Simulation summary

## BaCrS2 (P4/nmm)
r2SCAN+rVV10 results
largest atomic moment: 3.28 μB
magnetisation: 0.00 T
lead of parallel spins over the best other order: -4 meV per magnetic atom

## tetragonal ordered MnSe0.5S0.5 (P4/nmm)
r²SCAN results
largest atomic moment: 4.30 μB
magnetisation: 0.00 T
lead of parallel spins over the best other order: -102 meV per magnetic atom

## rhombohedral Ge2 K2 Mo1 (R-3)
r²SCAN results
largest atomic moment: 0.63 μB
magnetisation: 0.00 T
size of the spin polarisation at Fermi level: 0.0 %
lead of parallel spins over the best other order: -30 meV per magnetic atom

## hexagonal Hg1 K1 Sn1 (P63/mmc)
r2SCAN+rVV10 results
largest atomic moment: 0.15 μB
magnetisation: 0.07 T
size of the spin polarisation at Fermi level: 21 %

## LiCl2 (P42/mnm)
r2SCAN+rVV10 results
largest atomic moment: 0.40 μB
magnetisation: 0.17 T
lead of parallel spins over the best other order: 2.9 meV per magnetic atom

## rhombohedral F6 Fe1 Li2 Na1 (R3)
r2SCAN+U results
remark: the magnetic order is undecided
largest atomic moment: 4.09 μB
magnetisation: 0.54 T
lead of parallel spins over the best other order: 0.0 meV per magnetic atom

## hexagonal Mn3 S2 Se1 (P63/mmc)
r2SCAN+rVV10 results
largest atomic moment: 4.30 μB
magnetisation: 0.00 T
lead of parallel spins over the best other order: -144 meV per magnetic atom

## tetragonal La1 O6 Sr1 Ti2 (I-42m)
r²SCAN results
remark: the magnetic order is undecided
largest atomic moment: 0.12 μB
magnetisation: 0.03 T
size of the spin polarisation at Fermi level: 7 %
lead of parallel spins over the best other order: 2 meV per magnetic atom

## tetragonal Li1 Mg1 Si1 Tc1 (P4/nmm)
r²SCAN results
remark: the magnetic order is undecided
largest atomic moment: 0.26 μB
magnetisation: 0.00 T
size of the spin polarisation at Fermi level: 0.0 %
lead of parallel spins over the best other order: -2.3 meV per magnetic atom

## rhombohedral Bi1 La1 Te2 (R-3m)
r2SCAN+rVV10 results
largest atomic moment: 0.97 μB
magnetisation: 0.16 T
size of the spin polarisation at Fermi level: 100 %
lead of parallel spins over the best other order: 6.5 meV per magnetic atom

## orthorhombic Br4 Cl2 O3 Os3 (Immm)
optB86b-vdW results
largest atomic moment: 0.22 μB
magnetisation: 0.00 T
lead of parallel spins over the best other order: -10 meV per magnetic atom

## trigonal Ge1 N1 O1 Th2 (P3m1)
r²SCAN results
remark: the magnetic order is undecided
largest atomic moment: 0.12 μB
magnetisation: 0.03 T
size of the spin polarisation at Fermi level: 9 %
lead of parallel spins over the best other order: 2.8 meV per magnetic atom

## tetragonal As5 Sr2 Y5 (I4/mmm)
r2SCAN+rVV10 results
largest atomic moment: 0.04 μB
magnetisation: 0.03 T
size of the spin polarisation at Fermi level: 52 %

## cubic Cr1 Li1 O2 (Fd-3m)
r²SCAN results
largest atomic moment: 2.38 μB
magnetisation: 0.00 T
lead of parallel spins over the best other order: -63 meV per magnetic atom
experiment: Cr1 Li1 O2 (R-3m): ordered moment 2.68 μB (for Cr, give or take 0.13)

## monoclinic Cr1 Li1 S4 Ti1 (P2/m)
r2SCAN+rVV10 results
largest atomic moment: 2.63 μB
magnetisation: 0.00 T
lead of parallel spins over the best other order: -20 meV per magnetic atom

## monoclinic Br1 Mn1 S2 Sb1 (C2/m)
r2SCAN+rVV10 results
largest atomic moment: 4.38 μB
magnetisation: 0.00 T
lead of parallel spins over the best other order: -28 meV per magnetic atom